First-principles data

Task: estimate the r2SCAN result for half-Heusler TiIrSb (F-43m).
Answer: mass per unit volume 10.40 g cm⁻³, E_compound − E_competing phases -230 meV per atom and cohesive energy per atom 5.72 eV per atom

Task: estimate the r2SCAN result for Bi2Y2Sr9Se9 (No. 12).
Answer: formation energy per atom -2.09 eV per atom

Task: estimate the r2SCAN result for Nb5In4CuO20 (No. 2).
Answer: mass per unit volume 6.10 g cm⁻³, E_compound − E_competing phases 38 meV per atom and cohesive energy per atom 5.77 eV per atom

Q: What does r2SCAN+rVV10 give for TiS2 (No. 62)?
A: The bulk elastic modulus is 47 GPa.
As measured, TiS2 (P-3m1) has a bulk modulus of 45.9 GPa (by x-ray diffraction under pressure).

Task: estimate the r2SCAN result for Ta3NaN4 (No. 58) (spin polarisation off).
Answer: formation energy per atom -1.20 eV per atom

Task: estimate the r2SCAN result for PtHf3 (No. 223).
Answer: formation energy per atom -0.56 eV per atom

Task: estimate the r2SCAN+rVV10 result for CdMg2TeSe2 (No. 31).
Answer: atomic volume 28.8 Å3/atom

Task: estimate the r2SCAN result for the (130) surface of Mg2Ni3Pt (Cmcm).
Answer: work function φ 4.19 eV

Q: What does r2SCAN give for Y4C7 (No. 14)?
A: The G-modulus is 68 GPa and the modulus of elasticity is 172 GPa.

Task: estimate the r2SCAN+rVV10 result for a (010)-oriented LaCsTe2 surface (No. 63).
Answer: VBM depth below vacuum 3.06 eV

Task: estimate the r2SCAN result for Ti2Si2SbAs (P4mm).
Answer: magnetic moment 0.00 μ_B/atom

Task: estimate the r2SCAN result for a (211)-oriented TaZrC surface (No. 216).
Answer: surface energy per unit area 2.44 J m⁻²

Q: What does r2SCAN+rVV10 give for AgKS (No. 63)?
A: The computed Eg is 2.45 eV.

Q: What does r2SCAN give for the (100) surface of PrNiGe3 (Cmmm) (no spin)?
A: The work function φ is 4.05 eV.

Task: estimate the PBEsol result for Ti2CN (No. 166).
Answer: mass per unit volume 5.27 g cm⁻³, E_compound − E_competing phases 7 meV per atom and N(EF) 0.33 per eV per atom

Q: What does r2SCAN give for Sr3Sb2O6 (R-3)?
A: The formation energy per atom is -2.40 eV per atom.